Simulation summary

Ni4Si3Ge (Pm), under uniaxial strain of +3% in the [100] direction, other dimensions fixed by LAK => calculated band-gap energy 0.00 eV
BaZrGa6 (P4/mmm) by PBE => calculated band-gap energy 0.00 eV
CdGeSb2Se5 (P3m1) by HSE06@PBE (remark: doubtful: the step to a band edge, which was taken from another method's bands, may not hold here) => calculated band-gap energy 0.51 eV
In5PAs3Sb (R3m) by HSE06 => calculated band-gap energy 0.00 eV
WSSe (R3m), under 2 GPa by GW (G0W0 from PBE) => calculated band-gap energy 1.04 eV [lab value: WSSe (R3m): optical gap = 1.84 eV (film, 1 layer, photoluminescence band centre)]
ScMn6Sn6 (P6/mmm), ferromagnetic (10-11) planes stacked antiferromagnetically by PBEsol => calculated band-gap energy 0.00 eV
SnTe2O6 (Pa-3) by mBJ => calculated band-gap energy 4.96 eV
lanthanum lutetium oxide (R-3c), under 16 GPa by HSE06@PBE => calculated band-gap energy 6.44 eV [lab value: LaLuO3 (perovskite, Pnma) at ambient pressure: optical gap = 5.6 eV]